Calculated properties

[DFT-PBE] NiCoFe (space group No. 10), [001] axis strained uniaxially by -1.6%: total magnetic moment per atom = 1.63 μB/atom; vs measured: unstrained Fe0.3333Co0.3333Ni0.3333 (alloy, Fm-3m): saturation moment per atom = 1.7 μB (5 K, SQUID magnetometry)
[SCAN] γ′-Fe4C (space group No. 221), FM state: total magnetic moment per atom = 2.08 μB/atom
[AM05] Co3Mn5N2 (space group No. 25), shear strain of +3.6% between the [010] and [100] directions (remark: doubtful): total magnetic moment per atom = 0.75 μB/atom
[DFT-PBE] TaVSe5 (space group I4mm): total magnetic moment per atom = 0.12 μB/atom
[DFT-r2SCAN] Sr2FeSnO6 (space group P4/mmm): total magnetic moment per atom = 0.39 μB/atom
[AM05] SnZnCu2O4 (space group No. 164), biaxially strained by +0.75% in the (0001) plane: total magnetic moment per atom = 0.00 μB/atom
[DFT-PBEsol] Ni4Co2FeMn (space group No. 25), shear strain of +3% between the [010] and [001] directions: total magnetic moment per atom = 1.37 μB/atom
[RPBE] Mn2SeTe, 2D slab: total magnetic moment per atom = 0.70 μB/atom
[DFT-PBEsol] perovskite calcium ruthenium trioxide: total magnetic moment per atom = 0.23 μB/atom
[DFT-r2SCAN] CoCaRb2F6 (space group No. 123): total magnetic moment per atom = 0.00 μB/atom
[DFT-PBEsol] In2Mn3Re3C2 (space group No. 99) (remark: not the ground state): total magnetic moment per atom = 0.65 μB/atom
[DFT-PBE] Ni15Co2FeY6 (space group No. 160): total magnetic moment per atom = 0.28 μB/atom
[DFT-PBE] MnFePtNi9 (space group Amm2): total magnetic moment per atom = 0.97 μB/atom
[rSCAN] ReAuCuCl6 (space group No. 146): total magnetic moment per atom = 0.33 μB/atom
[DFT-PBE] Mn2LiNaS4 (space group No. 25), biaxially strained by -0.5% in the (001) plane (remark: not the ground state): total magnetic moment per atom = 0.98 μB/atom
[PBE+U] Eu2Fe15Ga2B3 (space group R-3m): total magnetic moment per atom = 0.69 μB/atom
[DFT-PBEsol] Fe2PBi (space group No. 187), 7.5 GPa: total magnetic moment per atom = 0.46 μB/atom
[DFT-PBE] Hf2TiS6 (space group Immm): total magnetic moment per atom = 0.03 μB/atom
[DFT-PBEsol] rutile cobalt(II) fluoride, shear strain of +2.25% between the [100] and [001] directions: total magnetic moment per atom = 1.00 μB/atom
[DFT-HSE06] EuGaO3 (space group C2/m), +1.6% uniaxial strain along [100], other dimensions held: total magnetic moment per atom = 1.20 μB/atom
[r2SCAN+rVV10] CsMnI3 (cesium manganese iodide) (space group No. 194): total magnetic moment per atom = 0.00 μB/atom
[DFT (LDA)] Heusler Co2FeSn (space group Fm-3m): total magnetic moment per atom = 1.28 μB/atom; vs measured: Co2FeSn (Fm-3m): saturation moment per atom = 1.295 μB (film, 5 K, magnetometry)
[PW91] IrCoMo6 (space group No. 200), biaxially strained by +0.75% in the (111) plane: total magnetic moment per atom = 0.22 μB/atom
[PBE+U] Al6AuGd2Si4 (space group No. 166): total magnetic moment per atom = 1.11 μB/atom
[DFT-PBEsol] FeMnGd2Si2 (space group No. 115): total magnetic moment per atom = 2.76 μB/atom
[LAK] CrY2CaO6 (space group No. 148), 8 GPa: total magnetic moment per atom = 0.20 μB/atom
[DFT-PBEsol] PtCo2PdGe2 (space group No. 187): total magnetic moment per atom = 0.41 μB/atom
[DFT-r2SCAN] Fe2Ag2B2O7 (space group No. 9): total magnetic moment per atom = 0.00 μB/atom
[DFT-PBE] tetragonal VPbO3, biaxially strained by +2.25% in the (001) plane: total magnetic moment per atom = 0.00 μB/atom
[DFT-r2SCAN] TaFe3 (space group Fm-3m): total magnetic moment per atom = 1.44 μB/atom
[rev-vdW-DF2] NbFeSe4 (space group No. 187), biaxially strained by +2.4% in the (0001) plane: total magnetic moment per atom = 0.26 μB/atom
[DFT-PBEsol] Sr2TiFeO6 (space group Fm-3m), on the lattice of Sr2RuFeO6: total magnetic moment per atom = 0.20 μB/atom